Simulation summary

Calculations on Cd<sub>3</sub>In<sub>2</sub>GeO<sub>8</sub> (Cm) ((001) plane strained biaxially by -1%) with PBE+D3 yield a computed smallest direct gap of 0.598 eV.
With PBE, we obtain for MnCo4Ni3 (P-4m2) (+1% uniaxial strain along [001]) a volume of 11 Å³/atom.
Calculations on BeMn<sub>2</sub>S<sub>2</sub>Se (P3m1) with PBE (remark: not the ground state) yield a density of states within about 0.2 eV of the Fermi level of 0.304 states/eV per atom, a spin polarisation near the Fermi level of -44.81 % and a largest spin moment on one atom of 4.279 μB.
Calculations on a 2D sheet of GeTaVS<sub>6</sub> with HSE06 yield a computed smallest direct gap of 0.647 eV.
With PBE, we obtain for PbZrO3 (P4mm) a formation energy of -2.6 eV/atom.
With AM05, we obtain for ordered Cd<sub>0.5</sub>Zn<sub>0.5</sub>PtF<sub>6</sub> (P-1) a computed smallest direct gap of 1.933 eV.
With PBE, we obtain for WZrTi2Si8 (Amm2) (remark: doubtful: it includes the strain energy of another functional's geometry) a formation energy of -0.4 eV/atom.
With HSE06@PBE, we obtain for Ga8Se7S (P3m1) (-2.4% biaxial strain in the (0001) plane) a computed band gap of 1.9 eV.
With AM05, we obtain for CoAlO3 (R-3) (at 3 GPa) a computed band gap of 1.0 eV.
Calculations on NbMoW<sub>2</sub>S<sub>4</sub>Se<sub>4</sub> (P-6m2) with GFN1-xTB (tight binding) yield a density of states within about 0.4 eV of the Fermi level of 0.309 states/eV per atom, a shear modulus (Hill average) of 27.22 GPa, a Young's modulus (Hill average) of 70.38 GPa, an elastic constant C11 of 160.0 GPa, an elastic constant C12 of 30.09 GPa and an elastic constant C13 of 11.97 GPa.
Calculations on CuGaAsCl (I212121) (-2.4% biaxial strain in the (100) plane) with PET-OMat-S (machine-learned potential) yield an energy relative to the unstrained cell of 4.192 meV/atom and a mean in-plane stress, positive in tension of -1.249 GPa.
With PBEsol, we obtain for MnO (R-3m) (-1% biaxial strain in the (0001) plane) an electron effective mass of 0.32 m_e.
Calculations on MgI<sub>2</sub> (R-3m) with PBE+D3(BJ) yield a volume of 34 Å³/atom. Experiment gives MgI2 (P-3m1) a volume of 34.18 Å³/atom (150 K, diffraction).
With PET-OMat-S (machine-learned potential), we obtain for Cd<sub>3</sub>BiNAs<sub>2</sub> (P-6m2) a volume of 27 Å³/atom.
With PET-OMat-S+D3(BJ) (machine-learned potential), we obtain for RbBe2BO3F2 (R32) (-1.2% biaxial strain in the (0001) plane) a volume of 13 Å³/atom. Measurements on unstrained RbBe2BO3F2 (R32) find a volume of 12.53 Å³/atom (293 K, diffraction).
Calculations on stannite Cu<sub>2</sub>MnSnSe<sub>4</sub> with PBEsol yield a density of states within about 0.2 eV of the Fermi level of 0.210 states/eV per atom, a spin polarisation near the Fermi level of 9.67 % and a largest spin moment on one atom of 4.006 μB.
Calculations on CrFeCo<sub>4</sub>Ge<sub>2</sub> (R-3m) with PET-OMat-S (machine-learned potential) yield a formation energy of -0.1 eV/atom.
Calculations on perovskite-type Mn<sub>4</sub>C with optB86b-vdW (remark: doubtful) yield a volume of 11 Å³/atom.
Calculations on GeSi2 (Imm2) with PBEsol yield a longest distance from Si to its first shell of neighbours of 2.408 Å.
Calculations on Ta<sub>2</sub>VC<sub>3</sub> (P-6) (keeping the Ta<sub>2</sub>VN<sub>3</sub> lattice) with PBEsol yield a mean distance to the nearest neighbour of 2.064 Å and a mean distance from the C site to its 5 nearest neighbours of 2.090 Å.
With PBEsol, we obtain for NiAs-type TiS (+3% uniaxial deformation along [11-20]) a volume of 14 Å³/atom. When unstrained TiS (P63/mmc) is measured, the volume is 15.18 Å³/atom (diffraction).
With SevenNet-0 (machine-learned potential), we obtain for AlTiSc₂O₆ (Fm3̄m) a formation energy of -2.9 eV/atom.
Calculations on Pb<sub>5</sub>C<sub>4</sub>Ge (Imm2) with TPSS yield a formation energy of 1.3 eV/atom.
Calculations on Si3C2Ge (P3m1) (at 1.5 GPa) with LAK yield a density of states within about 0.4 eV of the Fermi level of 0.196 states/eV per atom.